Crystal & Space group & Case & lab value & Theory & Remark & Result \\
\hline
ordered ZnS$_{0.5}$Te$_{0.5}$ & P3m1 & (11$\bar{2}$0) biaxial strain, ε = -2.4% & - & PBEsol & - & V/N 22.8 Å3/atom \\
AgCuGa2 & I-4m2 & - & - & r2SCAN & - & ρ 8.451 g/cc; average nearest-neighbor distance ⟨d$_{NN}$⟩ 2.769 Å; lattice parameter a 3.916 Å; c lattice constant 7.967 Å; mean Ga-site bond distance (CN = 12) 2.785 Å \\
Ta$_3$V intermetallic & Cmcm & - & - & MACE-MPA-0 (machine-learned potential) & - & formation energy from the elements 0.03 eV atom⁻¹ \\
anatase (TiO$_2$) & - & - & TiO2 (I41/amd): thermal conductivity 13.9 W/(m K) (film, 345 nm, in the basal plane, 295 K, beam-offset time-domain thermoreflectance), thermal conductivity 4.3 W/(m K) (film, 345 nm, along c, 295 K, time-domain thermoreflectance); TiO2 (anatase, I41/amd): thermal conductivity 5.7 W/(m K) (300 nm polycrystalline sputtered film, through-thickness, electrical conductivity below 3 S/m, pulsed light heating thermoreflectance) & PET-OMat-S (machine-learned potential) & - & lattice thermal conductivity (κ$_{xx}$ + κ$_{yy}$ + κ$_{zz}$)/3 at 300 K 7.469 W m⁻¹ K⁻¹; κ$_{lat}$ ⊥ c at 300 K 9.045 W m⁻¹ K⁻¹; lattice thermal conductivity κ$_L$ along c at 300 K 4.317 W m⁻¹ K⁻¹; lattice thermal conductivity (κ$_{xx}$ + κ$_{yy}$ + κ$_{zz}$)/3 at 300 K with one isotope per element 7.486 W m⁻¹ K⁻¹ \\
TiMo3Se2Te6 & P3m1 & -1% uniaxial strain along [1-100] & - & rVV10 & - & V/N 25.5 Å3/atom \\
ZnCN$_2$ & R$\bar{3}$m & (11$\bar{2}$0) biaxial strain, ε = -2.4% & - & HSE06+BSE & - & n(589 nm) with excitonic effects 2.257 \\
Si6GeCSn4 & C2 & -1.2% biaxial strain in the (001) plane & - & HISS & doubtful & theoretical band gap 0.36 eV \\
Ru$_5$Cu intermetallic & P$\bar{6}$2m & - & - & PBEsol & - & V/N 13.0 Å3/atom \\